DFT results

Ga5InN6 in P3m1, #156, biaxially strained by -1% in the (0001) plane | PET-MAD-S 1.6 (machine-learned potential) | energy relative to the unstrained cell: 2.907 meV/atom | mean in-plane stress, positive in tension: -3.961 GPa
PbRuO3 in R3m, #160 | DFT-PBE | volume: 12.8 Å³/atom
ordered EuTe0.5Se0.5 in R-3m, #166 | DFT-PBE | mean Fermi velocity: 1.411 10⁵ m/s | largest spin moment on one atom: 6.607 μB
mercuric bromide in P42/nmc, #137 | DFT (LDA) | volume: 30.4 Å³/atom; vs experiment: HgBr2 (Cmc21): volume 32.73 Å³/atom (diffraction)
SrCaZr2O6 in Imm2 | SevenNet-l3i5+D3(BJ) (machine-learned potential) (remark: without LO-TO splitting) | highest zone-center phonon frequency: 783 cm-1
AgIn3 in I4/mmm, #139, biaxially strained by +2% in the (001) plane | DFT-r2SCAN | density of states within about 0.2 eV of the Fermi level: 0.393 states/eV per atom | mean Fermi velocity: 13.12 10⁵ m/s
Ba3ZrSn2O9 in P4/mmm, #123 | MACE-MPA-0 (machine-learned potential) | volume: 14.9 Å³/atom
NbW3S8 in P-6m2, #187, biaxially strained by -1% in the (0001) plane | PBE+D3(BJ) | volume: 17.4 Å³/atom